Calculated properties

With DFT-PBEsol, we obtain for TaVCo (P4/nbm) a bulk modulus B of 230 GPa.
With PET-OMat-S (machine-learned potential), we obtain for MnCo2Al4 (R-3m) a bulk modulus B of 139 GPa.
With PBEsol+D3, we obtain for Sr4CaO5 (I4/m) a bulk modulus B of 107 GPa.
Calculations on WMoCo8Al2 (P3m1) with DFT-PBEsol yield a bulk modulus B of 251 GPa.
Calculations on CsMg3ZnSbAs2 (Pmm2) with PET-OMat-S (machine-learned potential) yield a bulk modulus B of 25 GPa.
Calculations on HgScAlSe2Te2 (C2) with MACE-MPA-0+D3(BJ) (machine-learned potential) yield a bulk modulus B of 28 GPa.
Calculations on CdO (cadmium(II) oxide) (Fm-3m) with DFT-PBEsol yield a bulk modulus B of 146 GPa. Measurements on it find a bulk modulus of 150 GPa (powder, high-pressure X-ray diffraction).
With SevenNet-l3i5 (machine-learned potential), we obtain for FeCo8 (I4/mmm) a bulk modulus B of 115 GPa.
With DFT-PBEsol, we obtain for YW4Cu3O12 (Im-3) a bulk modulus B of 224 GPa.
With DFT-HSE06, we obtain for Cs2SCl4Br2 (I4/mmm) a bulk modulus B of 9 GPa.
Calculations on β-aluminium titanate (Cmcm) with rigid-ion Morse (force field) (remark: doubtful: it relaxed to a cell whose proportions differ from the given one's by over 8%) yield a bulk modulus B of 185 GPa.
Calculations on Ca2CoCuN2 (Pmmm) with PET-OMat-S (machine-learned potential) yield a bulk modulus B of 100 GPa.
With DFT-PBEsol, we obtain for Sc6HfZrO2 (Cm) a bulk modulus B of 93 GPa.
Calculations on Al13C2 (R-3m) with DFT-PBEsol yield a bulk modulus B of 70 GPa.
Calculations on Sc2GeN (P6_3/mmc) with MACE-MPA-0 (machine-learned potential) yield a bulk modulus B of 116 GPa.
Calculations on wolframite-type ScNbO4 (P2/c) with DFT-PBEsol yield a bulk modulus B of 174 GPa.